First-principles data

DFT-PBEsol run on ordered In0.5Al0.5 in Cmmm finished: average volume per atom = 21.5 Å^3/atom
PBE+D3(BJ) run on In4Ga4SSe7 in P3m1, at 2 GPa finished: average volume per atom = 24.9 Å^3/atom
MACE-MPA-0 (machine-learned potential) run on monostrontium ruthenate (SrRuO3) in P4/mmm finished: average volume per atom = 12.6 Å^3/atom; vs measured: SrRuO3 (Pnma): volume = 12.08 Å³/atom (diffraction)
PBE+D3(BJ) run on ordered MoS1.5Se0.5 in P3m1 finished: average volume per atom = 17.8 Å^3/atom